Simulation summary

Pm$_{2}$YSi$_{2}$ (P4/mbm), compare: mixture / RPBE (remark: 4f levels left out) / volume in RPBE: 25.79 Å³ per atom / formation energy in RPBE: -0.691 eV per atom
PtTl$_{2}$ (I4/mcm), compare: mixture / RPBE / volume in RPBE: 24.46 Å³ per atom / formation energy in RPBE: -0.035 eV per atom [measured: volume 21.58 Å³/atom (diffraction)]